DFT results

[SCAN] ScLuTa2O8 in P2, no. 3 (remark: doubtful: the cell isn't fully relaxed): volume = 12.0 Å³ per atom
[GGA-PBE] SrCaNi5Zn5 in Cmm2, no. 35, +1.5% uniaxial strain parallel to [100]: lattice constant a = 5.399 Å, lattice constant b = 9.044 Å, lattice constant c = 7.930 Å, density = 6.415 g/cm³, mean distance to the nearest neighbour = 2.577 Å, shortest distance from Zn to its first shell of neighbours = 2.464 Å
[GGA-PBE] D03 triiron silicide: density of states within about 0.2 eV of the Fermi level = 0.708 states/eV per atom, mean Fermi velocity = 2.740 10⁵ m/s, spin polarisation near the Fermi level = -10.74 %, largest spin moment on one atom = 2.457 μB [lab value: ordered moment = 1.2 μB (for Fe)]
[GGA-PBEsol] L10 AuAg in P4/mmm, no. 123, under biaxial strain of +1% in the (100) plane: volume = 17.1 Å³ per atom
[r²SCAN] CoAgAl2 in P4/mmm, -1% uniaxial strain along [001]: density of states within about 0.2 eV of the Fermi level = 0.232 states/eV per atom, mean Fermi velocity = 8.588 10⁵ m/s, spin polarisation near the Fermi level = 14.93 %, largest spin moment on one atom = 0.799 μB
[GGA-PBE] Zn2SnHfO6 in R3, no. 146, in the Zn2SnGeO6 lattice: mean distance to the nearest neighbour = 1.974 Å, mean distance from the Hf site to its 6 nearest neighbours = 2.065 Å
[optB88-vdW] KCuF2 in P4/mmm, no. 123: volume = 15.4 Å³ per atom
[DFT-LDA] CaMgAsI in Pmm2, no. 25: computed smallest direct gap = 1.233 eV
[GGA-PBEsol] AlAsO4 in I-4, +1.6% biaxial strain in the (001) plane, other dimensions held: mean electron mass = 0.60 electron masses
[PET-MAD-S 1.6 (machine-learned potential)] TlNaBa2I6 in P4/mmm, no. 123: lowest optical phonon at the zone centre (negative if imaginary) = -80.93 cm⁻¹
[MACE-MPA-0 (machine-learned potential)] ordered Zr0.5Ti0.5O2 in P2/c, no. 13: volume = 13.4 Å³ per atom
[GGA-PBEsol] ordered Hg0.2Mg0.8S0.6Se0.4 in R3m, no. 160: hole mass (harmonic mean over directions) = 0.316 m_e
[GGA-PBEsol] ordered W0.5Mo0.5Te2, 2D slab: lattice constant a = 3.494 Å, lattice constant b = 6.052 Å, mean distance to the nearest neighbour = 2.708 Å, height between the outermost atoms = 3.618 Å
[LAK] ordered Li2Zr0.5Ti0.5SiO5 in P4mm, no. 99, under biaxial strain of -2.4% in the (001) plane: computed band gap = 3.90 eV
[GGA-PBEsol] AlTaO4 (aluminum orthotantalate) in Cmc2_1, no. 36, under biaxial strain of +1.5% in the (001) plane (remark: doubtful): hole mass (harmonic mean over directions) = 1.137 m_e
[GGA-PBEsol] LaTaO4 (lanthanum orthotantalate) in P2/c, no. 13, -0.5% uniaxial strain parallel to [001] (remark: without LO-TO splitting): top optical phonon = 778 cm⁻¹ [lab value: unstrained LaTaO4 (P21/c): highest zone-centre phonon = 832 cm⁻¹ (polycrystal, 97.5% dense, infrared reflectivity fit)]
[GGA-PBEsol] Hf5WCN5 in P3m1, no. 156, pressurized to 8 GPa: density of states within about 0.4 eV of the Fermi level = 0.333 states/eV per atom
[GGA-PBE] NaScHf2O6 in I-42m (remark: doubtful): mean electron mass = 4.65 electron masses
[PBE+D4] Al4Sb3Bi in P-4m2, no. 115: bulk modulus = 51 GPa
[GGA-PBEsol] ZrSi2N4 in R3m, no. 160, under biaxial strain of +3.6% in the (0001) plane: static permittivity = 26.2
[HSE06@PBE] ilmenite-type lithium metaarsenate, under biaxial strain of -1.6% in the (0001) plane: computed smallest direct gap = 6.108 eV
[r²SCAN] Co6ZnGeC2 in P4/mmm, -1.6% biaxial strain in the (001) plane: computed band gap = 0.00 eV
[PET-MAD-S 1.6 (machine-learned potential)] Li2RhAl in F-43m, no. 216: volume = 13.2 Å³ per atom [lab value: volume = 13.57 Å³/atom (diffraction)]
[WC] HfMoN2 in P-3m1, no. 164: density of states within about 0.2 eV of the Fermi level = 0.315 states/eV per atom
[SevenNet-0 (machine-learned potential)] ordered AlAs0.6Sb0.4 in Imm2, no. 44: bulk modulus = 59 GPa
[B3LYP] ZrS2 in P-3m1, -0.5% biaxial strain in the (0001) plane: computed smallest direct gap = 2.619 eV
[GGA-PBE] Sc2VCo5B2 in P4/mbm: energy of formation = -0.48 eV per atom
[MEAM (force field)] B1 columbium carbide, under biaxial strain of +1.5% in the (001) plane: lowest optical phonon at the zone centre (negative if imaginary) = 508.6 cm⁻¹
[LAK] LiFeHf2O6 in Pmm2, no. 25, pressurized to 8 GPa: largest spin moment on one atom = 4.110 μB
[r2SCAN0] ordered Ba0.5Sr0.5HfO3 in P4/mmm, no. 123, P4/mmm configuration, 67% heteroatomic pairs (remark: doubtful: it includes the strain energy of another functional's geometry): energy relative to the P4/mmm order with 33% unlike pairs = 2.448 meV/atom
[r²SCAN] Ba2HgGeO5 in Pmm2, no. 25: lattice constant a = 4.071 Å, lattice constant b = 8.524 Å, lattice constant c = 4.486 Å, density = 6.698 g/cm³, mean distance to the nearest neighbour = 2.122 Å
[GGA-PBE] Sr4ScNbO8 in C2/m, no. 12, +0.5% uniaxial strain parallel to [010]: volume = 15.0 Å³ per atom